CGeLa3 (Pnma); r2SCAN meta-GGA; net magnetic moment μ: 0.00 μ_B/atom
AcMg3Sb3 (R-3); r2SCAN+rVV10; net magnetic moment μ: 0.00 μ_B/atom
Al2Be3F12 (R-3c); r2SCAN meta-GGA; volume per atom: 12.3 Å³ per atom
wurtzite MgS (P63mc); r2SCAN meta-GGA; electronic contribution to the dielectric constant from r2SCAN: 3.76 [measured: MgS (rock-salt, Fm-3m): electronic permittivity = 5.11]
O5PbTh2 (P4/nmm); HSE06 hybrid DFT; calculated Eg: 3.35 eV
defect chalcopyrite Ga2HgS4 (I-4); r2SCAN meta-GGA; electronic contribution to the dielectric constant from r2SCAN: 6.13
AsPSe2W (P3m1); G0W0 with spin-orbit coupling; calculated Eg: 1.23 eV
HgTa2TiW5 (P4/nmm); r2SCAN meta-GGA; calculated density: 16.67 g/cc; energy relative to competing phases: 10 meV atom⁻¹; cohesive energy (E_coh): 6.87 eV/atom; Fermi-level density of states: 0.36 per eV per atom
Cs2Ge4NiPt3 (I212121); r2SCAN meta-GGA; net magnetic moment μ: 0.00 μ_B/atom
AlGe2K2Mg (P-4m2); DFT (PBEsol); net magnetic moment μ: 0.00 μ_B/atom
Al2As2Ni15Zn12 (C2/m); r2SCAN meta-GGA; net magnetic moment μ: 0.00 μ_B/atom
AlPt4Zn11 (C2/m); r2SCAN meta-GGA; net magnetic moment μ: 0.00 μ_B/atom
GeTe(100) surface (P213); r2SCAN meta-GGA; E_surf: 0.15 J/m²
In4S6Se2Sn (Pmma); r2SCAN+rVV10; volume per atom: 24.4 Å³ per atom
NdCo9Si4 (I4/mcm); r2SCAN meta-GGA; calculated density: 7.63 g/cc; energy relative to competing phases: -6 meV atom⁻¹; Fermi-level density of states: 0.38 per eV per atom
O14Pt4Sm3Y (R-3m); r2SCAN+rVV10 (remark: 4f moments left out); net magnetic moment μ: 0.00 μ_B/atom
rock-salt CTi; DFT (PBEsol); rigidity modulus: 190 GPa; Young's modulus (Y): 461 GPa [measured: shear modulus = 186 GPa (face centered cubic), Young's modulus = 451 GPa (NaCl type, 298 K)]
HfCu2Si2 (P4/nmm); r2SCAN meta-GGA; net magnetic moment μ: 0.00 μ_B/atom
Al3Be4GaMg2N8 (P-3m1); HSE06 with spin-orbit coupling where it matters, at 300 K; m*_DOS,e (HSE06): 0.34 m_0
Na3LaH2O2 (Pmma); r2SCAN meta-GGA; calculated density: 3.35 g/cc; energy relative to competing phases: 40 meV atom⁻¹; cohesive energy (E_coh): 3.74 eV/atom
PdMoO4 (C2/c); r2SCAN+U; calculated Eg: 1.90 eV
O7Si4Te(10-1) surface (Cm); band alignment in G0W0 (on r2SCAN's bands); ionisation potential of the most stable crystal face from one-shot GW: 8.01 eV; electron affinity χ of the lowest-energy surface from G_0W_0: 1.71 eV
InGaN2 (Pna21), (100) surface, slab: large; the study of adsorption in HSE06+D4 (starting from r2SCAN+rVV10's structures); adsorption energy ΔE_H calculated with HSE06+D4: -1.44 eV
AuCa5Pd2 (I4/mcm); r2SCAN meta-GGA; rigidity modulus: 15 GPa; Young's modulus (Y): 39 GPa
SbZr3(110) surface (I-4); r2SCAN meta-GGA; WF: 3.40 eV
TlScS2 (R-3m); HSE06 hybrid DFT; calculated minimum direct energy gap: 2.56 eV; calculated Eg^SOC: 1.16 eV [measured: TlScS2 (P63/mmc): band gap = 1.51 eV (optical)]
AsKMo2O12V2(010) surface (P212121); r2SCAN+rVV10; VBM depth below vacuum: 5.43 eV
Cu5InNi12Te2Zn5 (P4/mmm); r2SCAN meta-GGA; volume per atom: 13.4 Å³ per atom
Mg11Se16VZn4 (I4/mmm); r2SCAN meta-GGA; rigidity modulus: 46 GPa; Young's modulus (Y): 113 GPa
BeF4LuO4PZn (I-4m2); r2SCAN meta-GGA; calculated density: 5.44 g/cc; energy relative to competing phases: 58 meV atom⁻¹; cohesive energy (E_coh): 5.44 eV/atom
O6OsTi2 (Pmma); r2SCAN meta-GGA; rigidity modulus: 105 GPa; Young's modulus (Y): 275 GPa
GeLaMg (Cmcm); r2SCAN meta-GGA; net magnetic moment μ: 0.00 μ_B/atom